compound; space group; case; theory; remark; result; measured
In3GaAlP5; Cm; -; GFN1-xTB (tight binding); -; bulk elastic modulus 72 GPa; -
Cs3TlCl4; I4/mmm; -; HSE; -; calculated band-gap energy 4.97 eV; -
Ba2GeO4; I4/mmm; uniaxially strained by +2% along [001], zero transverse strain; GGA-PBEsol; -; "energy difference ΔE with respect to the unstrained lattice 2.894 meV/atom; σ (uniaxial, tension positive) 2.980 GPa"; -
MnPdNi10; C2/m; -; HSEsol; -; "average DOS within approximately ±0.4 eV of the Fermi level 0.258 states/eV per atom; spin polarisation in the vicinity of the Fermi level -17.66 %; max. atomic spin moment ms 3.933 μ_B"; -
CuO; P42/mmc; +3% biaxial strain in the (100) plane; r²SCAN; without LO-TO splitting; top zone-centre optical mode 485 1/cm; unstrained CuO (monoclinic (tenorite), C2/c): highest zone-centre phonon 625 cm⁻¹ (powder, 300 K, Raman spectroscopy)
ScPtPdIn; Imm2; -; r²SCAN; -; mean atomic volume 17.4 Å^3/atom; -
CsRbMg3SiAs4; P2; [010]–[100] shear strain: +3%; LDA; -; calculated band-gap energy 0.89 eV; -
Nb5Pb; Cmmm; -; PBEsol+DMFT; -; "largest long-lived d-shell local moment in the paramagnetic state 0.146 μ_B; max. instantaneous d moment 1.751 μ_B; QP mass enhancement 1.112"; -
Rb3ReO4; I-42m; on the lattice of Cs3ReO4; GGA-PBEsol; doubtful: two programs disagree under PBEsol; optical birefringence (extraordinary minus ordinary) -0.043; -
PbSnSe2; P4/mmm; -0.8% biaxial strain parallel to (001); PET-OMAD-S (machine-learned potential); -; lowest ω_opt(Γ) (< 0 if imaginary) -43.91 1/cm; -
CaBeAsH; P3m1; -; r²SCAN; -; enthalpy of formation -0.86 eV/atom; -
MgSc2ZrO; P4/mmm; -; GGA-PBEsol; -; mean atomic volume 17.5 Å^3/atom; -